First-principles data

## L12 Cu3Pd, +2% equibiaxial strain in (001)
PET-OMat-S (machine-learned potential) results
average volume per atom: 12.9 A^3/atom
experimental value: unstrained Cu3Pd (Pm-3m): volume = 12.56 Å³/atom (diffraction)

## VF2Cl [P4/mmm], +0.5% equibiaxial strain in (110)
PET-OMat-S (machine-learned potential) results
average volume per atom: 18.8 A^3/atom

## SiO2 (silicon dioxide) [Ima2], biaxially strained by +1.6% in the (001) plane, cell otherwise fixed
GLLB-SC results
remark: doubtful
hole effective mass (harmonic mean over directions): 7.526 m0

## gamma-TaNO, -0.8% equibiaxial strain in (001)
PET-OMAD-S (machine-learned potential) results
elastic strain energy: 2.578 meV/atom
average in-plane stress (tensile positive): -3.903 GPa

## rock-salt scandium monobismuthide
RPBE results
stiffness matrix element C44: 19.53 GPa

## ZrSiGe2 [Amm2]
GGA-PBE results
vt (polycrystal): 2.630 km s⁻¹
θD^el: 316.6 K

## ZrSiO4 [P63mc], +3% biaxial strain in the (0001) plane, other dimensions held
GGA-PBEsol results
elastic strain energy: 29.12 meV/atom
average in-plane stress (tensile positive): 6.331 GPa

## HfGe2SiO8 [Cmm2]
PET-OMat-S (machine-learned potential) results
bulk modulus B: 216 GPa

## ZnCdO2 [P3m1], +1.5% equibiaxial strain in (0001)
GGA-PBE results
strain perpendicular to the (0001) plane: -1.420 %

## GeSn5N8 [I-4]
r²SCAN results
stiffness matrix element C33: 152.2 GPa
stiffness matrix element C44: 85.60 GPa
polycrystalline Poisson's ratio ν (Hill average): 0.287
calculated Vickers hardness (empirical relation): 7.801 GPa

## alpha-GeSe [Pnma]
GW (G0W0 from PBE) results
calculated minimum vertical band gap: 1.203 eV
experimental value: smallest direct gap = 1.15 eV (single crystal, room-temperature absorption)

## TaSi3C4 [P3m1], under uniaxial strain of -1.5% in the [11-20] direction
GGA-PBE results
N(E) within ~0.4 eV of EF: 0.159 states/eV per atom
elastic strain energy: 3.094 meV/atom
applied uniaxial stress (σ > 0 for tension): -5.819 GPa

## SrCo2ZrO6 [P4/mmm], at 9 GPa
optB88-vdW results
average volume per atom: 10.0 A^3/atom

## ReMoS3Se [P3m1], -0.5% equibiaxial strain in (0001)
PBE+D3(BJ) results
average volume per atom: 17.4 A^3/atom

## Ga2TeSe [P3m1], P3m1 order with 17% unlike pairs
PET-OMat-S (machine-learned potential) results
remark: doubtful: it includes the strain energy of another functional's geometry
energy relative to the P3m1 ordering with 0% unlike pairs: -1.009 meV/atom

## PtCoSi2 [P4/mmm]
PET-OMat-S (machine-learned potential) results
remark: doubtful: it relaxed to a cell whose proportions differ from the given one's by over 8%
lowest zone-center optical phonon frequency (negative if imaginary): 45.47 cm^-1

## NiCdF4 [I4/mcm]
PBE+U results
maximum spin magnetic moment on a single atom: 1.840 μB

## Al2CoIr [P4/mmm], under uniaxial strain of +0.8% in the [100] direction
GGA-PBE results
N(E) within ~0.2 eV of EF: 0.270 states/eV per atom
mean Fermi velocity ⟨vF⟩: 4.584 10⁵ m/s
spin polarisation in the vicinity of the Fermi level: 25.18 %
maximum spin magnetic moment on a single atom: 0.321 μB

## La2GeBr2, sheet, +0.8% biaxial strain in its plane
GGA-PBEsol results
electron affinity: 4.26 eV

## WSnTe8 [P422], constrained to the TiWTe8 lattice
GGA-PBEsol results
remark: without LO-TO splitting
ω_max(Γ): 160 cm^-1

## TiGeC2 [P6_3mc]
GGA-PBEsol results
remark: doubtful
hole effective mass (harmonic mean over directions): 1.047 m0

## SnHfSi2O8 [P3]
r²SCAN results
hole effective mass (harmonic mean over directions): 1.587 m0

## Sn2PbBaO6 [P4/mmm]
r²SCAN results
E_f: -2.00 eV per atom

## Pd4B3 [C2/c]
SevenNet-0 (machine-learned potential) results
Hill shear modulus: 35.37 GPa
VRH Young's modulus: 99.34 GPa
polycrystalline Poisson's ratio ν (Hill average): 0.404
vL (polycrystal): 4.825 km s⁻¹
vt (polycrystal): 1.933 km s⁻¹
θD^el: 289.0 K

## pyrochlore lanthanum dititanate, biaxially strained by +3% in the (001) plane, cell otherwise fixed
r²SCAN results
hole effective mass (harmonic mean over directions): 0.682 m0
elastic strain energy: 28.39 meV/atom
average in-plane stress (tensile positive): 11.40 GPa

## chalcopyrite lithium indium sulfide [I-42d]
PET-OMat-S+D3(BJ) (machine-learned potential) results
remark: without LO-TO splitting
ω_max(Γ): 402 cm^-1
experimental value: LiInS2 (Pna21): highest zone-centre phonon = 400.4 cm⁻¹ (single crystal, polarized infrared reflectivity fit)

## V2CoO4 [I4_1/amd]
PBE+U results
net magnetic moment μ: 0.00 μB per atom
experimental value: V2CoO4 (spinel, Fd-3m): saturation moment per atom = 0.171 μB

## Ga5Co10Mn4Cr [R-3m]
GGA-PBE results
maximum spin magnetic moment on a single atom: 2.810 μB

## CoAg3Cu2Sn6 [P-3m1], +2% uniaxial strain along [11-20]
GGA-PBEsol results
average Poisson strain: -0.777 %

## Sc4YN5 [R-3m]
optB86b-vdW results
remark: doubtful: it includes the strain energy of another functional's geometry
E_f: -2.09 eV per atom

## NaF (sodium fluoride) [F-43m]
HSE results
calculated minimum vertical band gap: 7.865 eV
experimental value: NaF (Fm-3m): band gap = 11.5 eV

## GeSi3O8 [Cmmm], +0.5% equibiaxial strain in (001)
rigid-ion Morse (force field) results
average volume per atom: 8.7 A^3/atom